DFT results

- ordered HgS0.5Se0.5 (P3m1): DFT-r2SCAN single-crystal elastic constant C44 11.44 GPa, Poisson's ratio (Hill) 0.380, speed of sound (longitudinal, polycrystalline) 3.068 km/s, transverse wave speed cT in a polycrystalline solid 1.348 km/s, Debye characteristic temperature from elastic data 149.4 K
- NaTl-type CdLi: AM05 single-crystal elastic constant C44 39.36 GPa, Poisson's ratio (Hill) 0.306
- Al4TeSeS2 (P3m1): PET-OMAD-S+D3(BJ) (machine-learned potential) single-crystal elastic constant C44 11.59 GPa
- AuInS2 (gold indium sulfide) (P3m1): MACE-MPA-0 (machine-learned potential) single-crystal elastic constant C44 2.50 GPa
- InGaSSe (P-6m2): PET-MAD-S 1.6+D3(BJ) (machine-learned potential) single-crystal elastic constant C44 10.43 GPa, Poisson's ratio (Hill) 0.262
- body-centered tetragonal In: DFT-PBEsol single-crystal elastic constant C44 12.35 GPa; vs observed: C44 = 6.6 GPa (tetragonal)
- Al3V3N8 (aluminum vanadium nitride) (P-6): PET-OMat-S (machine-learned potential) single-crystal elastic constant C44 38.18 GPa
- intermetallic TaMnFe4 (P-6m2): SevenNet-l3i5 (machine-learned potential) single-crystal elastic constant C44 67.28 GPa
- La2PdTi3O10 (lanthanum palladium titanium oxide) (I-4m2): SevenNet-0 (machine-learned potential) single-crystal elastic constant C44 34.47 GPa, Poisson's ratio (Hill) 0.301, speed of sound (longitudinal, polycrystalline) 5.577 km/s, transverse wave speed cT in a polycrystalline solid 2.974 km/s, Debye characteristic temperature from elastic data 424.7 K
- Ta (Im-3m): DFT-PBE single-crystal elastic constant C44 78.88 GPa; vs observed: C44 = 81.8 GPa (single crystal, 298 K)
- In3PAsSb (P3m1): DFT-PBE (remark: doubtful) single-crystal elastic constant C44 20.96 GPa, Poisson's ratio (Hill) 0.304, Vickers hardness (empirical model) 3.150 GPa, speed of sound (longitudinal, polycrystalline) 3.789 km/s, transverse wave speed cT in a polycrystalline solid 2.012 km/s, Debye characteristic temperature from elastic data 213.7 K
- Mn6NiAlC2 (P4/mmm): PET-OMat-S (machine-learned potential) single-crystal elastic constant C44 64.09 GPa
- NiZnSn2 (P-3m1): PET-OMat-S (machine-learned potential) single-crystal elastic constant C44 32.66 GPa
- beta-Si3N4 (P63/m): non-SCC DFTB (tight binding) single-crystal elastic constant C44 87.17 GPa, Poisson's ratio (Hill) 0.348, Vickers hardness (empirical model) 16.05 GPa, speed of sound (longitudinal, polycrystalline) 11.99 km/s, transverse wave speed cT in a polycrystalline solid 5.781 km/s, Debye characteristic temperature from elastic data 884.5 K; vs observed: C44 = 108 GPa (β, single crystal), Poisson's ratio = 0.25 (ceramic, gas-pressure sintered, 95-99% dense), Vickers hardness = 16 GPa (β), longitudinal speed of sound = 10600 m/s (β, ceramic, sintered, acicular grains in fine-grained matrix); Si3N4 (phase not stated): transverse speed of sound = 6.2 km/s, Debye temperature = 1150 K
- ordered InP0.5Sb0.5 (R3m): SevenNet-l3i5 (machine-learned potential) single-crystal elastic constant C44 17.11 GPa
- Sr2TiPbO6 (strontium titanium lead oxide) (P4/mmm): SevenNet-l3i5 (machine-learned potential) single-crystal elastic constant C44 65.26 GPa
- BaCa2PbSe (P4/mmm): MACE-MPA-0 (machine-learned potential) single-crystal elastic constant C44 6.57 GPa
- rhombohedral Bi: DFT (LDA) single-crystal elastic constant C44 11.12 GPa; vs observed: C44 = 13.5 GPa (4.2 K, ultrasonic pulse echo)
- HfMoN2 (P-3m1): PET-OMat-S (machine-learned potential) single-crystal elastic constant C44 192.1 GPa, Poisson's ratio (Hill) 0.262, speed of sound (longitudinal, polycrystalline) 6.501 km/s, transverse wave speed cT in a polycrystalline solid 3.693 km/s, Debye characteristic temperature from elastic data 549.0 K
- intermetallic ZrMnAuIn (P4mm): PET-OMat-S (machine-learned potential) single-crystal elastic constant C44 34.91 GPa, Poisson's ratio (Hill) 0.406
- Fe6CoNi5 (P4/mmm): MEAM (force field) single-crystal elastic constant C44 84.21 GPa
- ordered AlP0.4As0.6 (R3m): PET-OMat-S (machine-learned potential) single-crystal elastic constant C44 37.56 GPa
- K (Im-3m): DFT (LDA) single-crystal elastic constant C44 3.07 GPa, Poisson's ratio (Hill) 0.352; vs observed: C44 = 1.9 GPa (cubic, single crystal, 298 K, adiabatic), Poisson's ratio = 0.35 (bcc, 298 K, annealed)
- SrPbHf2O6 (strontium lead hafnium oxide) (P4/mmm): SevenNet-l3i5 (machine-learned potential) single-crystal elastic constant C44 69.92 GPa, Poisson's ratio (Hill) 0.274, speed of sound (longitudinal, polycrystalline) 5.686 km/s, transverse wave speed cT in a polycrystalline solid 3.173 km/s, Debye characteristic temperature from elastic data 433.5 K
- CdSc2O4 (cadmium scandium oxide) (R3m): MACE-MPA-0 (machine-learned potential) single-crystal elastic constant C44 13.52 GPa, Poisson's ratio (Hill) 0.376, speed of sound (longitudinal, polycrystalline) 5.511 km/s, transverse wave speed cT in a polycrystalline solid 2.456 km/s, Debye characteristic temperature from elastic data 343.4 K
- Rh2Sb (rhodium antimonide) (Fm-3m): DFT-r2SCAN single-crystal elastic constant C44 51.06 GPa, Poisson's ratio (Hill) 0.355, speed of sound (longitudinal, polycrystalline) 4.999 km/s, transverse wave speed cT in a polycrystalline solid 2.369 km/s, Debye characteristic temperature from elastic data 303.1 K
- intermetallic MnCoNi (P3m1): MEAM (force field) single-crystal elastic constant C44 58.84 GPa, Poisson's ratio (Hill) 0.330, speed of sound (longitudinal, polycrystalline) 5.722 km/s, transverse wave speed cT in a polycrystalline solid 2.881 km/s, Debye characteristic temperature from elastic data 427.6 K
- ordered Zn0.5Hg0.5Se (P-4m2): Stillinger-Weber (force field) single-crystal elastic constant C44 23.32 GPa, Poisson's ratio (Hill) 0.331, speed of sound (longitudinal, polycrystalline) 3.546 km/s, transverse wave speed cT in a polycrystalline solid 1.781 km/s, Debye characteristic temperature from elastic data 202.6 K
- Ti2PtNiGe2 (titanium platinum nickel germanide) (P-4m2): SevenNet-l3i5+D3(BJ) (machine-learned potential) single-crystal elastic constant C44 56.65 GPa, Poisson's ratio (Hill) 0.368, speed of sound (longitudinal, polycrystalline) 5.239 km/s, transverse wave speed cT in a polycrystalline solid 2.395 km/s, Debye characteristic temperature from elastic data 319.6 K
- face-centered cubic Al: DFT-r2SCAN single-crystal elastic constant C44 50.10 GPa, Poisson's ratio (Hill) 0.288, speed of sound (longitudinal, polycrystalline) 7.374 km/s, transverse wave speed cT in a polycrystalline solid 4.021 km/s, Debye characteristic temperature from elastic data 531.3 K; vs observed: C44 = 28.3 GPa (at room temperature, on a single crystal), Poisson's ratio = 0.345 (isotropic), longitudinal speed of sound = 6.4 km/s (isotropic material), transverse speed of sound = 3040 m/s (298 K, rolled), Debye temperature = 385 K (calorimetric, fit at T near theta/2)
- AlB2 (P6/mmm): PET-OMAD-S (machine-learned potential) single-crystal elastic constant C44 26.81 GPa
- TiO2 (titanium oxide) (P42/mnm), on the lattice of SnO2: DFT-PBEsol single-crystal elastic constant C44 88.29 GPa, transverse wave speed cT in a polycrystalline solid 4.649 km/s, Debye characteristic temperature from elastic data 664.0 K; vs observed: unstrained TiO2 (rutile, P42/mnm): C44 = 125 GPa (single crystal, 293 K), transverse speed of sound = 5.137 km/s (single crystal, 298 K, Hill average from single-crystal constants, ultrasonic pulse), Debye temperature = 758 K (single crystal, calorimetric, low-temperature limit, helium range)